When Li3Ba4CuP4 (P63/mmc) is calculated with an optimally tuned hybrid (PBE-based), the tuned amount of Fock exchange in the short range is 27.5 % and the second central moment of the Wannier function used in the tuning procedure is 3.55 Å².

When CuSiAsTe (Pmn2$_{1}$) is calculated with DFT (r2SCAN), the density ρ is 5.29 g/cm3, the energy relative to competing phases is 32 meV/atom, the cohesive energy is 3.51 eV atom⁻¹ and the electronic density of states at the Fermi level N(E$_{F}$) is 0.14 per eV per atom.

We ran DFT (r2SCAN) on LaNiC$_{2}$ (Amm2) and found that its shear modulus is 83 GPa and its E-modulus is 207 GPa.

When Ba$_{3}$Mg$_{2}$Ir$_{4}$ (Amm2) is calculated with DFT (PBEsol), the bulk modulus B$_{0}$ is 57 GPa.

We ran r²SCANh on Mg$_{8}$Nb$_{7}$O$_{24}$(HCO$_{3}$) (Pm) and found that its atomic volume is 13.0 Å^3/atom.

Experiment gives WC (P-6m2) a volume of 10.38 Å³/atom (diffraction). When WC (Fm$\bar{3}$m) (NM calculation) is calculated with DFT (r2SCAN), the atomic volume is 10.4 Å^3/atom.

When Tl$_{2}$Zn$_{3}$S$_{4}$ (C222) is calculated with DFT (r2SCAN), the atomic volume is 22.8 Å^3/atom.

We ran r²SCAN+rVV10 on Cd$_{2}$BeSe$_{3}$ (Cmc2$_{1}$) and found that its E$_{form}$ is -0.78 eV atom⁻¹.

When Ni$_{5}$Pt$_{3}$ (Immm) is calculated with DFT (r2SCAN), the E$_{form}$ is -0.10 eV atom⁻¹.

We ran DFT (r2SCAN) on BaCaSiO4 (Pnma) and found that its bulk modulus B$_{0}$ is 88 GPa.

We ran DFT (r2SCAN) on Hf$_{2}$TiSn$_{2}$C$_{2}$ (R$\bar{3}$m) and found that its E$_{form}$ is -0.66 eV atom⁻¹.

When CaIn(OH)S$_{2}$ (P$\bar{3}$m1) is calculated with HSE06+D3, the atomic volume is 17.0 Å^3/atom.

When the In$_{34}$WN$_{36}$ (01$\bar{1}$1) surface (P3) is calculated with DFT (r2SCAN) (remark: may be polar), the surface energy is 1.66 J/m^2.

When BaSc$_{19}$C$_{15}$ (I4) is calculated with a learned potential, on a structure that the potential relaxed and DFT didn't, the mean atomic volume of the structure optimised with a machine-learned potential and not with DFT is 15.38 Å^3/atom, the energy of formation ΔE$_{f}$ from a machine-learned interatomic potential at the geometry optimized with that potential rather than DFT is -0.484 eV atom⁻¹ and the energy relative to competing phases from a machine-learning potential, on a geometry optimized with the potential but not with DFT is 134 meV/atom.

We ran r²SCAN+rVV10 on Sc2ZrTe4 (P21/m) and found that its density ρ is 5.89 g/cm3, its energy relative to competing phases is 27 meV/atom, its cohesive energy is 4.80 eV atom⁻¹ and its electronic density of states at the Fermi level N(E$_{F}$) is 0.49 per eV per atom.

We ran DFT (r2SCAN) on Ti$_{4}$SnO$_{10}$ (P$\bar{1}$) and found that its bulk modulus B$_{0}$ is 196 GPa.